Calculated properties

Within GGA-PBEsol, spinel GeFe2O4 is found to have an electronic DOS in a window of about ±0.4 eV centered on the Fermi energy of 0.459 states/eV per atom, a spin polarisation in the vicinity of the Fermi level of -98.85 % and a maximum local spin moment of 3.560 Bohr magnetons. In the lab, it shows an ordered moment of 3 μB (for Fe, give or take 0.1, in a non-coplanar order with six propagation vectors, by neutron diffraction, on a single crystal).

A neutral S vacancy in millerite (NiS) (R3m) (30-atom cell) was studied in GGA-PBE, where its electronic DOS in a window of about ±0.4 eV centered on the Fermi energy equals 0.557 states/eV per atom.

Within r2SCAN+D3(BJ), hexagonal NbMoSe4 (P-6m2) is found to have an electronic DOS in a window of about ±0.4 eV centered on the Fermi energy of 0.374 states/eV per atom.

hexagonal CaMg2 (P6_3/mmc) was studied in SCAN, where its electronic DOS in a window of about ±0.4 eV centered on the Fermi energy equals 0.620 states/eV per atom.

Within DFT-LDA, a V_N× center in tetragonal Cu2NF (P-4m2) (32-atom cell) is found to have an electronic DOS in a window of about ±0.4 eV centered on the Fermi energy of 0.352 states/eV per atom.

orthorhombic Co3Pd (Pmm2) was studied in GGA-PBE, where its electronic DOS in a window of about ±0.4 eV centered on the Fermi energy equals 0.875 states/eV per atom, its spin polarisation in the vicinity of the Fermi level equals -62.85 % and its maximum local spin moment equals 1.760 Bohr magnetons.

Within r2SCAN+rVV10, a V_S× center (site 2 of 8) in trigonal TaWMo2S8 (P3m1) (36-atom cell) is found to have an electronic DOS in a window of about ±0.4 eV centered on the Fermi energy of 0.138 states/eV per atom.

An I_S center (next to 3 Ta) in trigonal TaMoS2Se2 (P3m1) (1 in 8) was studied in optB88-vdW, where its electronic DOS in a window of about ±0.4 eV centered on the Fermi energy equals 0.243 states/eV per atom.

Within DFT-LDA, an Ag_Ru center in orthorhombic ruthenium diboride (1 in 16) is found to have an electronic DOS in a window of about ±0.4 eV centered on the Fermi energy of 0.280 states/eV per atom.

orthorhombic ZrTaSi4 (F222) was studied in DFT-LDA, where its electronic DOS in a window of about ±0.4 eV centered on the Fermi energy equals 0.243 states/eV per atom.

A neutral N interstitial in HfZrCN (P4/mmm) (32-atom cell) was studied in GGA-PBE, where its electronic DOS in a window of about ±0.4 eV centered on the Fermi energy equals 0.229 states/eV per atom.

Within PW91, tetragonal ordered W0.5Mo0.5Si2 (P4/mmm) is found to have an electronic DOS in a window of about ±0.4 eV centered on the Fermi energy of 0.134 states/eV per atom.

An Ag_Zn center in hexagonal LiZn3 (P6_3/mmc) (16.7% Ag) was studied in DFT-LDA, where its electronic DOS in a window of about ±0.4 eV centered on the Fermi energy equals 0.250 states/eV per atom.

A neutral W vacancy (next to 2 Mo, 2 Ta and 4 W) in TaW5Mo2 (Pm) (32-atom cell) was studied in GGA-PBEsol, where its electronic DOS in a window of about ±0.4 eV centered on the Fermi energy equals 0.542 states/eV per atom.

N substituting for S (next to 3 Ti) in TiMoS4 (P-6m2) (1 in 16) was studied in PBE+D3(BJ) (remark: doubtful: the average over energy may be far from the value at the Fermi level itself, and can even change the other way), where its electronic DOS in a window of about ±0.4 eV centered on the Fermi energy equals 0.193 states/eV per atom.

Within r²SCAN, a H_C center in cubic Na5C3N6 (Im-3m) (1 in 6) (remark: doubtful) is found to have an electronic DOS in a window of about ±0.4 eV centered on the Fermi energy of 0.524 states/eV per atom.